Calculated properties

SnGe2S6 (C2) | HSE06@PBE | calculated electronic band gap: 2.61 eV
wurtzite CdSe, neutral cadmium vacancy, 36-atom cell | LAK (remark: doubtful: the moment doesn't fit the electron count, so bands are partly filled on this k-mesh) | M_tot per cell: 1.25 μB | largest on-site spin moment: 0.191 μB
KLaHf2O6 (I-42m), (100) surface, 5.7 Å film | PBE | IP: 4.97 eV
beta-cristobalite SiO2 (110) (I-42d), 8.8 Å film | PET-OMat-S (machine-learned potential) | E_surf: 1.89 J m⁻² [measured: SiO2 (phase not stated): mean surface energy = 0.3 J/m²]
half-Heusler NiMnSb (110) (F-43m), 6.2 Å film | r²SCAN | electron work function: 4.48 eV
ordered W0.5Mo0.5N (100) (Imm2), 5.7 Å film | PBE | average nearest-neighbour interatomic distance: 2.090 Å | film thickness measured between the outermost atomic centers: 4.144 Å | separation of the closest pair of atoms: 2.053 Å
2H-AgInO2 (P63/mmc) | PBEsol | volume per atom: 14.7 Å³ per atom [measured: AgInO2 (R-3m): volume = 14.63 Å³/atom (diffraction)]
Sn5GeSi2 (Cm) | GFN1-xTB (tight binding) | volume per atom: 29.1 Å³ per atom